Task: estimate the r2SCAN+rVV10 result for Tl2NdTbSe4 (P2/m).
Answer: energy offset between the first and second valence bands 0.87 eV

Q: What does DFT (r2SCAN) give for AgZn3Ga (Cmcm)?
A: The distance between the nearest zinc and gallium atoms is 2.60 Å, the distance between the nearest silver and gallium atoms is 2.65 Å and the shortest Zn–Zn distance is 2.65 Å.

Q: What does DFT (r2SCAN) give for EuCu2Si2 (I4/mmm)?
A: The Eu 5d PDOS per atom integrated over occupied states is 2.1, the occupied Eu 5d band center relative to the Fermi level is -3.37 eV, the Eu 4f PDOS per atom integrated over occupied states is 6.7, the occupied Eu 4f band center relative to the Fermi level is -0.39 eV, the Cu 3d PDOS per atom integrated over occupied states is 9.7 and the occupied Cu 3d band center relative to the Fermi level is -3.59 eV.

Q: What does DFT (r2SCAN) give for Tl3RhO6 (R-3)?
A: The plasma energy ħω_p is 0.58 eV, the rms Fermi velocity ⟨v_F²⟩^(1/2) is 1.52 ×10⁵ m/s, the ρλ is 280 ×10⁻¹⁶ Ω m², the lowest free-carrier plasma energy is 0.55 eV, the plasma frequency along the direction where it is highest is 0.60 eV and the ρλ product along the best axis is 254 ×10⁻¹⁶ Ω m².

Q: What does DFT (r2SCAN) give for Y3Ag4Si4 (Immm)?
A: The CIELAB lightness L* is 74, the CIE 1976 a* coordinate is 1, the b* (CIELAB color) is -1 and the chroma in the CIE L*a*b* colour space is 1.

Q: What does DFT (r2SCAN) give for ZrPd2Au (I4/mmm)?
A: The Zr 4d partial density of states at the Fermi level per eV per Zr atom is 0.64, the Pd 4d partial density of states at the Fermi level per eV per Pd atom is 0.082 and the Au 5d partial density of states at the Fermi level per eV per Au atom is 0.067.

Q: What does DFT (r2SCAN) give for Y5P4Se (Immm)?
A: The CIELAB lightness L* is 63, the CIE 1976 a* coordinate is -1, the b* (CIELAB color) is -2 and the chroma in the CIE L*a*b* colour space is 2.

Task: estimate the DFT (r2SCAN) result for PtGeSe (P21/c).
Answer: mean atomic volume 19.2 Å³ per atom
As measured, PtGeSe (Pca21) has a volume of 18.24 Å³/atom (diffraction).